| Compound | Space group | System | measured | Method | Remark | Cell volume per atom [Å³ per atom] |
|---|---|---|---|---|---|---|
| ordered Co$_2$Ge$_{0.5}$Si$_{0.5}$ | P$\bar{6}$m2, no. 187 | - | - | DFT-PBEsol | - | 10.7 |
| CuF | P6$_3$/mmc, no. 194 | - | - | DFT-PBEsol | - | 13.4 |
| NiO | R$\bar{3}$m, no. 166 | - | NiO (Fm-3m): volume = 9.08 Å³/atom (diffraction) | PBE+U | - | 9.6 |
| CoFe$_2$Mn | P2/m, no. 10 | under biaxial strain of -1% in the (001) plane | - | PET-OMat-S (machine-learned potential) | - | 11.2 |
| Se | Pmma, no. 51 | under biaxial strain of -0.75% in the (010) plane | unstrained Se (P21/c): volume = 29.81 Å³/atom (299 K, diffraction) | PET-OMat-S (machine-learned potential) | doubtful: it relaxed to a cell whose proportions differ from the given one's by over 8% | 25.4 |
| ordered Hf$_{0.5}$Zr$_{0.5}$O$_2$ | P2$_1$/c, no. 14 | under biaxial strain of -3% in the (001) plane | - | DFT-PBEsol | - | 12.1 |
| Cu2CdTiTe4 | I-42m | - | - | DFT-PBE | - | 29.7 |
| Sn$_3$Co | P4$_2$/mnm, no. 136 | - | - | PET-OMat-S (machine-learned potential) | - | 22.6 |